First-principles data

formula	space group	system	functional	remark	workfunction [eV]	measured
(100) CoNiSi2 surface	P21, no. 4	thickness t = 8.8 Å	r²SCAN	-	5.1	-
Mn2IrGe	F-43m	(110) surface, 4.1 Å film	r²SCAN	-	4.2	-
(11-20) CoPtNi surface	P3m1, no. 156	thickness t = 3.9 Å	GGA-PBEsol	-	5.0	-
(100) PtNiSi2 surface	Pmn21, no. 31	thickness t = 3.5 Å	GGA-PBEsol	-	5.0	-
HfSi	-	(10-10) film, about 13 Å thick, with Pt for the outermost Si	GGA-PBE	-	4.2	-
(110) YNbPd surface	I4mm, no. 107	thickness t = 11.4 Å	GGA-PBE	-	3.0	-
TiTaCN	R3m	(11-20) surface, 9.2 Å film	GGA-PBEsol	-	3.7	-
(0001) trigonal tellurium surface	-	thickness t = 15.9 Å	HSEsol	-	4.9	Te (hexagonal, P3121): work function 4.95 eV
tantalum monocarbide	-	(110) film, thickness ~8 Å, Ti replacing the outermost Ta atoms	GGA-PBEsol	-	3.7	-
(11-20) NiCuAl surface	P3m1, no. 156	thickness t = 5.3 Å	GGA-PBEsol	-	4.3	-
HfTaSe4	P2/m, no. 10	sheet, N = 2 layers	vdW-DF-cx	-	5.0	-
graphite (C)	P63/mmc	sheet, 2 layers	rVV10	doubtful	4.3	C (P63/mmc): work function 4.8 eV (film, 7 layers, Kelvin probe force microscopy in ultra-high vacuum)
(110) Cu3Zn surface	Pmmm, no. 47	thickness t = 4.2 Å	GGA-PBE	-	4.6	-
manganese bismuthide	-	(10-10) film, thickness ~11 Å, P replacing the outermost Bi atoms	GGA-PBEsol	-	4.7	-
(100) nickel monoaluminide surface	C2/m, no. 12	thickness t = 10.7 Å	vdW-DF-C09	-	4.3	NiAl (CsCl structure (B2), Pm-3m): work function 4.81 eV ((110) face, photoemission low-energy cutoff)
(100) ordered Ta0.5Nb0.5N surface	Imm2, no. 44	thickness t = 5.9 Å	r²SCAN	-	4.3	-
ZrTiSi2	-	(100) film, about 8 Å thick (on the ordered crystal's own axes), with V for the outermost Ti	r²SCAN	doubtful	3.9	-
(10-10) hcp technetium surface	P63/mmc, no. 194	thickness t = 9.4 Å	r2SCAN+rVV10	-	4.5	Tc (P63/mmc): work function 4.88 eV (polycrystal)
(001) Ta6Mo surface	C2/m, no. 12	thickness t = 14.5 Å	RPBE	-	3.2	-
(001) ordered W0.5Mo0.5 surface	Imma, no. 74	thickness t = 4.5 Å	GGA-PBE	-	4.5	-
(11-20) CoPd surface	R-3m, no. 166	thickness t = 9.4 Å	optB86b-vdW	-	4.7	-
(0001) RuCo2 surface	P-3m1, no. 164	thickness t = 18.7 Å	GGA-PBE	-	5.0	-
(110) Cs2PdPt2Se4 surface	Fmmm, no. 69	thickness t = 11.4 Å	rev-vdW-DF2	-	4.1	-
4H-niobium(IV) selenide	P-6m2, no. 187	sheet, 1 monolayer	rev-vdW-DF2	-	5.7	NbSe2 (P63/mmc): work function 5.9 eV